DFT results

Within DFT-r2SCAN, Fe3Zn2 (space group R-3m) is found to have a largest atomic moment of 2.73 μB, a magnetisation of 0.00 T, a size of the spin polarisation at Fermi level of 0.00 % and a lead of parallel spins over the best other order of -15 meV per magnetic atom.

Within r²SCAN+U+rVV10, orthorhombic lanthanum ferrite (space group Pnma) is found to have a largest atomic moment of 3.92 μB, a magnetisation of 0.00 T and a lead of parallel spins over the best other order of -246 meV per magnetic atom. In the lab, it shows an ordered moment of 3.9 μB (orthorhombic perovskite, for Fe) and a saturation magnetisation of 0.008294 T (weak ferromagnetism of canted antiferromagnet).

MnFe2Ge3 (space group Cmmm) was studied in DFT-r2SCAN, where its largest atomic moment equals 2.52 μB, its magnetisation equals 0.00 T, its size of the spin polarisation at Fermi level equals 0.00 % and its lead of parallel spins over the best other order equals -8 meV per magnetic atom.

MgCrF6 (space group R-3) was studied in r²SCAN+U, where its largest atomic moment equals 1.64 μB, its magnetisation equals 0.243 T and its lead of parallel spins over the best other order equals 1 meV per magnetic atom.

SrMnO2 (space group P2/c) was studied in DFT-r2SCAN, where its largest atomic moment equals 3.91 μB, its magnetisation equals 0.00 T and its lead of parallel spins over the best other order equals -62 meV per magnetic atom.

Mn2GaO2(BO3) (space group Pbam) was studied in r²SCAN+U, where its largest atomic moment equals 4.20 μB, its magnetisation equals 0.00 T and its lead of parallel spins over the best other order equals -37.1 meV per magnetic atom.

Within r²SCAN+U, Mn2TiO6 (space group P-31m) is found to have a largest atomic moment of 2.53 μB, a magnetisation of 0.00 T and a lead of parallel spins over the best other order of -6 meV per magnetic atom.

Within DFT-r2SCAN, Fe2Co (space group I4/mmm) is found to have a largest atomic moment of 2.94 μB, a magnetisation of 2.51 T, a size of the spin polarisation at Fermi level of 14 % and a lead of parallel spins over the best other order of 279 meV per magnetic atom. When Fe2Co (phase not stated) is measured, the saturation magnetisation is 2.43 T (298 K, saturation induction, approximate composition).

Fe10GaB3 (space group Fm-3m) was studied in DFT-r2SCAN, where its largest atomic moment equals 2.57 μB, its magnetisation equals 1.82 T, its size of the spin polarisation at Fermi level equals 26 % and its lead of parallel spins over the best other order equals 162 meV per magnetic atom.

Li2RhO3 (space group C2/m) was studied in DFT-r2SCAN (remark: the magnetic order is undecided), where its largest atomic moment equals 0.55 μB, its magnetisation equals 0.22 T, its size of the spin polarisation at Fermi level equals 100 % and its lead of parallel spins over the best other order equals 3 meV per magnetic atom.

Within DFT-r2SCAN, GdZnIn (space group P6_3/mmc) is found to have a largest atomic moment of 7.28 μB, a magnetisation of 1.28 T, a size of the spin polarisation at Fermi level of 1 % and a lead of parallel spins over the best other order of 16 meV per magnetic atom.

NbMoAl6 (space group P4/mmm) was studied in DFT-r2SCAN, where its largest atomic moment equals 0.57 μB, its magnetisation equals 0.00 T, its size of the spin polarisation at Fermi level equals 0.00 % and its lead of parallel spins over the best other order equals -18 meV per magnetic atom.

Within r²SCAN+U, BaCaFe4O7 (space group Cc) is found to have a largest atomic moment of 3.70 μB, a magnetisation of 0.00 T and a lead of parallel spins over the best other order of -121 meV per magnetic atom.

Within r²SCAN+U, NiAlTeO6 (space group P1) is found to have a largest atomic moment of 1.18 μB, a magnetisation of 0.12 T and a lead of parallel spins over the best other order of 1 meV per magnetic atom.

Within r²SCAN+U, InMoF6 (space group R-3) (remark: the magnetic order is undecided) is found to have a largest atomic moment of 1.77 μB, a magnetisation of 0.30 T and a lead of parallel spins over the best other order of 0.0 meV per magnetic atom.

PtIrO4 (space group Cmmm) was studied in DFT-r2SCAN (remark: the magnetic order is undecided), where its largest atomic moment equals 0.38 μB, its magnetisation equals 0.00 T, its size of the spin polarisation at Fermi level equals 0.00 % and its lead of parallel spins over the best other order equals -3 meV per magnetic atom.

LaMn2Si2 (space group I4/mmm) was studied in DFT-r2SCAN, where its largest atomic moment equals 3.54 μB, its magnetisation equals 0.00 T, its size of the spin polarisation at Fermi level equals 0.00 % and its lead of parallel spins over the best other order equals -127 meV per magnetic atom. Experiment gives LaMn2Si2 (I4/mmm) an ordered moment of 2.4 μB (for Mn, 2 K, neutron diffraction) and a saturation moment per atom of 0.616 μB (ThCr2Si2 type, powder, 4.2 K, at 20 kOe, Faraday method).

Within DFT-r2SCAN, Y12Al3O5 (space group Ia-3d) (remark: the magnetic order is undecided) is found to have a largest atomic moment of 0.04 μB, a magnetisation of 0.06 T and a size of the spin polarisation at Fermi level of 26 %.

La2Co3RuGe4 (space group P-4m2) was studied in DFT-r2SCAN, where its largest atomic moment equals 1.16 μB, its magnetisation equals 0.00 T, its size of the spin polarisation at Fermi level equals 0.00 % and its lead of parallel spins over the best other order equals -14 meV per magnetic atom.

Within DFT-r2SCAN, Ru2FeSn (space group Fm-3m) is found to have a largest atomic moment of 3.35 μB, a magnetisation of 0.86 T and a size of the spin polarisation at Fermi level of 8 %. Measurements on it find an ordered moment of 3.16 μB (for Fe, at 15 K, by neutron diffraction, on a powder) and a saturation moment per atom of 0.825 μB (Heusler, 77 K, in a field of 7 kOe).

NaCr3O8 (space group C2/m) was studied in r²SCAN+U, where its largest atomic moment equals 2.32 μB, its magnetisation equals 0.00 T and its lead of parallel spins over the best other order equals -5 meV per magnetic atom.

Within DFT-r2SCAN, YFe (space group R-3m) is found to have a largest atomic moment of 2.37 μB, a magnetisation of 0.41 T, a size of the spin polarisation at Fermi level of 29 % and a lead of parallel spins over the best other order of 27 meV per magnetic atom.

Within DFT-r2SCAN, Mn3Fe2Si3 (space group P6_3/mcm) is found to have a largest atomic moment of 3.20 μB, a magnetisation of 1.54 T, a size of the spin polarisation at Fermi level of 21 % and a lead of parallel spins over the best other order of 18 meV per magnetic atom.

Na2IrF6 (space group P-31m) was studied in DFT-r2SCAN, where its largest atomic moment equals 0.52 μB, its magnetisation equals 0.00 T and its lead of parallel spins over the best other order equals -2 meV per magnetic atom.